Calculated properties

formula, space group, system, measured, functional, remark, result
NaLiS2, P63/mmc, +1.5% isotropic strain within the (0001) plane, -, PBEsol, -, hole conductivity effective mass (directional harmonic mean) 0.737 m0; strain-induced change in total energy 1.816 meV per atom; direction-averaged in-plane stress σip (positive for tension) 1.085 GPa
InGaSb2, C222, under +3% shear between [010] and [100], -, LDA, -, DOS within ~0.4 eV of EF 0.404 states/eV per atom
Li2AuSb, F-43m, +0.8% [111] uniaxial strain, unstrained Li2AuSb (F-43m): volume 16.71 Å³/atom (diffraction), r2SCAN, -, atomic volume 17.6 Å^3/atom
SnSSe, P63mc, lattice parameters set to MoSSe values, -, r2SCAN+rVV10, doubtful, DOS within ~0.2 eV of EF 0.485 states/eV per atom
ZrNi6Ge3Si3, P-6m2, -, -, PET-OMat-S (machine-learned potential), -, ΔHf -0.42 eV per atom
NaCl-type CsF, -, 2 GPa, CsF (Fm-3m) at ambient pressure: volume 27.11 Å³/atom (diffraction), AM05, -, atomic volume 25.6 Å^3/atom
MoB2, P63/mmc, +3% isotropic strain within the (11-20) plane, -, LAK, -, DOS within ~0.2 eV of EF 0.179 states/eV per atom
Ag3In, Cm, -, -, PBEsol, -, unit-cell edge length a 15.35 angstrom; cell parameter along the b axis 2.944 angstrom; c lattice constant 10.84 angstrom; theoretical density 10.06 g cm⁻³; average nearest-neighbor distance ⟨dNN⟩ 2.847 angstrom; conventional unit cell angle β 117.5 degrees